{"compound": "C7H16F3NO3S", "space_group": "P-1", "system": "at 0.5 GPa", "method": "DD-RSH-CAM", "theoretical band-gap energy [eV]": 11.43}
{"compound": "LuAlH6", "space_group": "R-3m", "method": "HSE06", "theoretical band-gap energy [eV]": 2.96}
{"compound": "monoclinic InAl3N3Sb", "space_group": "Cm, monoclinic", "method": "r²SCAN-L", "theoretical band-gap energy [eV]": 0.00}
{"compound": "monoclinic W2SnS5Te", "space_group": "Cm, monoclinic", "method": "r²SCAN+D3(BJ)", "theoretical band-gap energy [eV]": 0.40}
{"compound": "monoclinic Au5BiO5", "space_group": "C2/m, monoclinic", "method": "r²SCAN", "theoretical band-gap energy [eV]": 0.00}
{"compound": "triclinic C6H8B2O4", "space_group": "P-1, triclinic", "system": "(010) biaxial strain, ε = +1.2%", "method": "HSE06+D3", "theoretical band-gap energy [eV]": 4.36}
{"compound": "orthorhombic benzene", "space_group": "Pbca, orthorhombic", "system": "(010) biaxial strain, ε = +1.5%", "method": "HSE06+D3(BJ)", "remark": "doubtful: the cell isn't fully relaxed", "theoretical band-gap energy [eV]": 5.47, "measured": "unstrained C6H6 (Pbca): optical gap 4.7 eV (lowest singlet exciton)"}
{"compound": "tetragonal Pb3CdSe4", "space_group": "I4/mmm, tetragonal", "method": "M06-SX", "theoretical band-gap energy [eV]": 0.67}